Simulation summary

trigonal Bi₂SiN₂O₂ (space group P3̄m1, trigonal) by DFT-PBEsol (remark: doubtful) -> static dielectric constant 30
orthorhombic B₃N₂P (space group Fmm2, orthorhombic), at p = 3 GPa by GFN1-xTB (tight binding) -> volume 10 Å³ per atom
tetragonal Ba-Ag-Cu-Bi compound BaAgCuBi₂ (space group P4/nmm, tetragonal) by DFT-r2SCAN -> computed band gap 0.0 eV
monoclinic Fe-Co-Pt compound Fe₂Co₇Pt₃ (space group Cm, monoclinic), in the unit cell of Fe₂Co₇Ni₃ by DFT-HSE06 -> density of states within about 0.4 eV of the Fermi level 0.352 states/eV per atom, spin polarisation near the Fermi level -41.75 %, largest spin moment on one atom 3.175 μB
monoclinic AlBNP (space group C2/m, monoclinic), at p = 5 GPa by DFT (LDA) -> volume 12 Å³ per atom
hexagonal Ti-Mo compound Ti₅Mo (space group P6/mmm, hexagonal) by DFT (LDA) (remark: doubtful: it includes the strain energy of another functional's geometry) -> formation energy 0.0 eV per atom
monoclinic Na₆AsPS₈ (space group Pm, monoclinic), -1% uniaxial strain parallel to [001] by DFT-HSE06 -> computed smallest direct gap 3.478 eV
trigonal Co-Ni-Pd compound Co₂NiPd₃ (space group P3m1, trigonal) by EAM (force field) -> volume 13 Å³ per atom
cubic hafnium manganese rhodium germanide HfMnRhGe (space group F4̄3m, cubic) by DFT (LDA) -> shear modulus (Hill average) 88.96 GPa, Young's modulus (Hill average) 235.8 GPa, elastic constant C11 365.0 GPa, elastic constant C12 155.6 GPa, elastic constant C44 79.78 GPa, Poisson's ratio (Hill average) 0.326
rhombohedral gallium sulfide GaS (space group R3̄m, rhombohedral), -2% (101̄0) biaxial strain by HSE06+D3 -> lattice constant c 23.24 Å, density 3.962 g/cm³, mean distance to the nearest neighbour 2.315 Å, shortest distance from Ga to its first shell of neighbours 2.315 Å, longest distance from Ga to its first shell of neighbours 2.442 Å, strain normal to the (10-10) plane 0.600 % [measured: unstrained GaS (3-layer polytype, R-3m): a = 3.605, c = 23.45 Å (powder X-ray diffraction); unstrained GaS (hexagonal, P63/mmc): density 3.75 g/cm³]
trigonal Sr₃Al₃Si₂SbO₁₄ (space group P321, trigonal), -0.75% (0001) biaxial strain by mBEEF -> computed band gap 5.1 eV
Ga2TeS (space group P4/mmm) by WC -> density of states within about 0.2 eV of the Fermi level 0.347 states/eV per atom, mean Fermi velocity 8.669 10⁵ m/s
trigonal strontium cadmium hydride Sr₂CdH₆ (space group P3̄m1, trigonal), in the unit cell of Sr₂MgH₆ by DFT-PBEsol -> elastic constant C13 35.00 GPa, elastic constant C33 111.7 GPa, elastic constant C44 46.15 GPa, Poisson's ratio (Hill average) 0.225, longitudinal speed of sound in a polycrystal 4.903 km/s, transverse speed of sound in a polycrystal 2.922 km/s
cubic Ni-Au-In compound Ni₂AuIn (space group Pm3̄m, cubic) by LAK (remark: doubtful: it includes the strain energy of another functional's geometry) -> formation energy 0.1 eV per atom
orthorhombic scandium zirconium arsenide ScZr₂As (space group Cmcm, orthorhombic) by r2SCAN+D3(BJ) -> density of states within about 0.2 eV of the Fermi level 0.906 states/eV per atom
Ca2TaIr4Si3 (space group P-4m2) by MS-B86bl -> density of states within about 0.2 eV of the Fermi level 0.572 states/eV per atom
tetragonal Ta-Nb compound Ta₂Nb₃ (space group I4/mmm, tetragonal) by HSEsol -> density of states within about 0.2 eV of the Fermi level 1.124 states/eV per atom
Rb2SeCl6 (space group Fm-3m) by HSEsol -> volume 27 Å³ per atom [measured: volume 27.59 Å³/atom (diffraction)]
AlIn2N2P (space group P3m1), +2.25% shear strain between [11-20] and [1-100] by DFT-HSE06 -> computed band gap 0.0 eV
orthorhombic Zr-Nb-Co compound Zr₂NbCo₂ (space group Immm, orthorhombic) by optB88-vdW -> volume 17 Å³ per atom
orthorhombic Y-Ta-Co compound Y₂TaCo₂ (space group Immm, orthorhombic) by DFT-PBEsol -> formation energy -0.2 eV per atom
orthorhombic Ti₂MoGe₂Si₄ (space group C222, orthorhombic) by DFT (LDA) (remark: doubtful: it includes the strain energy of another functional's geometry) -> formation energy -0.5 eV per atom
orthorhombic Ti-Ni-Au compound TiNi₃Au₂ (space group Cmmm, orthorhombic) by DFT-HSE06 -> formation energy -0.2 eV per atom
monoclinic InGa₂BP₄ (space group Pm, monoclinic) by sX-LDA -> computed band gap 0.8 eV
tetragonal XeF₄ (space group I4/m, tetragonal), at p = 4 GPa by HSE06+D3(BJ) -> computed band gap 4.9 eV
monoclinic Nb-Cr compound Nb₆Cr (space group C2/m, monoclinic) by DFT-r2SCAN -> volume 17 Å³ per atom
Ta3Pt (space group Cmmm), at 8 GPa by DFT-PBEsol -> volume 16 Å³ per atom
rhombohedral magnesium scandium aluminum oxide Mg₂Sc₃AlO₈ (space group R3̄m, rhombohedral) by SevenNet-l3i5 (machine-learned potential) -> elastic constant C44 66.24 GPa, Poisson's ratio (Hill average) 0.286, longitudinal speed of sound in a polycrystal 8.349 km/s, transverse speed of sound in a polycrystal 4.571 km/s, elastic Debye temperature 669.7 K
rhombohedral lithium chromium selenide LiCrSe₂ (space group R3̄m, rhombohedral) by DFT (LDA) -> net magnetic moment 0.8 μB per atom
Al2Ti2O7 (space group C2/c), at 6 GPa by DFT-HSE06 -> computed smallest direct gap 5.307 eV
trigonal Ca-La-Ag-Pb compound CaLaAg₂Pb₂ (space group P3̄m1, trigonal) by DFT-PBEsol -> formation energy -0.5 eV per atom
CdB2O4 (space group I4/m) by GLLB-SC -> hole mass (harmonic mean over directions) 2.509 m_e